{"compound": "Pb2SeTe", "space_group": "R3m", "method": "SOGGA", "cell volume per atom [Å3/atom]": 31}
{"compound": "Ag2KSbSe4", "space_group": "I-42m", "method": "DFT-r2SCAN", "cell volume per atom [Å3/atom]": 29}
{"compound": "Ga8Mg", "space_group": "I4/mmm", "method": "DFT-r2SCAN", "cell volume per atom [Å3/atom]": 18}
{"compound": "B4La2Mn3Ti", "space_group": "C222", "method": "DFT-PBEsol", "cell volume per atom [Å3/atom]": 14}
{"compound": "GeMn4Si3", "space_group": "R3", "method": "DFT-PBEsol", "cell volume per atom [Å3/atom]": 11}
{"compound": "alpha-BO7PZn3", "method": "DFT-PBEsol", "cell volume per atom [Å3/atom]": 11, "experimental value": "volume 10.90 Å³/atom (diffraction)"}
{"compound": "Mg3Bi2 (magnesium bismuthide)", "space_group": "R-3c", "method": "DFT-PBEsol", "cell volume per atom [Å3/atom]": 28}
{"compound": "Ag2Al2SO3", "space_group": "C2", "method": "DFT-HSE06", "cell volume per atom [Å3/atom]": 15}
{"compound": "CuInPd2", "space_group": "P3m1", "method": "DFT-PBEsol", "cell volume per atom [Å3/atom]": 15}
{"compound": "orthorhombic vanadium pentoxide", "space_group": "Pmmn", "method": "PET-OMAD-S+D3(BJ) (machine-learned potential)", "remark": "doubtful: it relaxed to a cell whose proportions differ from the given one's by over 8%", "cell volume per atom [Å3/atom]": 12, "experimental value": "volume 12.65 Å³/atom (diffraction)"}
{"compound": "Cs2NiPdC4N4Br2", "space_group": "I4/mmm", "method": "optPBE-vdW", "cell volume per atom [Å3/atom]": 23}
{"compound": "ClIPSbSr4", "space_group": "P2/m", "method": "DFT-PBEsol", "cell volume per atom [Å3/atom]": 34}
{"compound": "Cl2Cs2F2Pb", "space_group": "I4/mmm", "method": "DFT-HSE06", "cell volume per atom [Å3/atom]": 31}
{"compound": "Fe2TaTi5", "space_group": "P-4m2", "method": "MACE-MPA-0 (machine-learned potential)", "cell volume per atom [Å3/atom]": 15}
{"compound": "In2MgPdPt2Zr3", "space_group": "Amm2", "method": "SevenNet-0 (machine-learned potential)", "cell volume per atom [Å3/atom]": 20}
{"compound": "GaNiTa", "space_group": "P-62m", "method": "DFT-PBEsol", "cell volume per atom [Å3/atom]": 14}